First-principles data

formula  space group  theory  result  observed
Ca2 Eu1 N4 U1  I4/mmm  r2SCAN meta-GGA  rigidity modulus 81 GPa; modulus of elasticity in tension 200 GPa  -
F3 H1 Mn2  P$\bar{4}$2$_1$m  r2SCAN+U  ΔE$_f$ -2.18 eV per atom  -
Be1 Ir2 Si1 Th1  P4/nmm  r2SCAN meta-GGA  net spin moment 0.00 Bohr magnetons per atom  -
UMoB4  Pbam  r2SCAN meta-GGA  volume 10.6 Å^3/atom  -
vacancy-ordered double perovskite rubidium hexachloroplatinate  -  DFT (PBE)  net spin moment 0.00 Bohr magnetons per atom  -
As2 Po1 Te2  C2/m  r2SCAN+rVV10  volume 29.8 Å^3/atom  -
hexagonal Cd(OH)$_2$  -  r2SCAN+D4  volume 9.8 Å^3/atom  Cd(OH)2 (Cm): volume 9.85 Å³/atom (diffraction)
TlOsO4  I41/a  r2SCAN meta-GGA  volume 18.1 Å^3/atom  -